{"formula": "hexagonal SrAuBi", "sg": "P6_3/mmc", "xc": "optB88-vdW", "min. optical phonon freq. at Γ (imag. as negative) [cm^-1]": -36.31}
{"formula": "orthorhombic V5Pt", "sg": "Cmmm", "xc": "PET-MAD-S 1.6 (machine-learned potential)", "formation energy from the elements [eV atom⁻¹]": -0.26}
{"formula": "tetragonal Sc3RuAg2", "sg": "P4/mmm", "case": "-1% axial strain in the [001] direction", "xc": "DFT (r2SCAN)", "calculated VBM–CBM gap [eV]": 0.00}
{"formula": "Cs3Bi2Br9 perovskite", "xc": "hybrid DFT (HSE06)", "calculated VBM–CBM gap [eV]": 3.32, "experiment": "optical gap = 2.58 eV (layered vacancy-ordered triple perovskite, powder, 300 K, diffuse reflectance)"}
{"formula": "trigonal Au2Cd3", "sg": "P-3m1", "xc": "hybrid DFT (HSE06)", "bulk elastic modulus [GPa]": 80}
{"formula": "B35 FeGe", "case": "-3.6% axial strain in the [1-100] direction", "xc": "HSEsol", "net magnetization [μB per atom]": 1.28, "experiment": "unstrained FeGe (cubic B20, P213): saturation moment per atom = 0.5 μB"}
{"formula": "orthorhombic TaZr2Mn", "sg": "Immm", "xc": "DFT (PBEsol)", "remark": "without LO-TO splitting", "highest Γ-point phonon frequency [cm^-1]": 253}
{"formula": "trigonal Y2CN2O2", "sg": "P-3m1", "xc": "MS-B86bl", "calculated VBM–CBM gap [eV]": 4.45}
{"formula": "CdSiN2", "sg": "I-42d", "case": "+1.2% biaxial strain in the (001) plane", "xc": "DFT (r2SCAN)", "remark": "without LO-TO splitting", "highest Γ-point phonon frequency [cm^-1]": 915}
{"formula": "trigonal TiWVC3", "sg": "P3m1", "case": "+0.5% equibiaxial strain in (10-10)", "xc": "DFT (r2SCAN)", "density of states within about 0.2 eV of the Fermi energy [states/eV per atom]": 0.468, "ΔE vs. the undeformed cell [meV/atom]": 1.023, "direction-averaged in-plane stress σip (positive for tension) [GPa]": 3.302}
{"formula": "HfPdCu", "sg": "P4/nmm", "xc": "PET-OMat-S (machine-learned potential)", "formation energy from the elements [eV atom⁻¹]": -0.53}
{"formula": "hexagonal Mo4InB2P", "sg": "P-6m2", "xc": "DFT (r2SCAN)", "electron-phonon resistivity at 300 K [μΩ cm]": 31.0}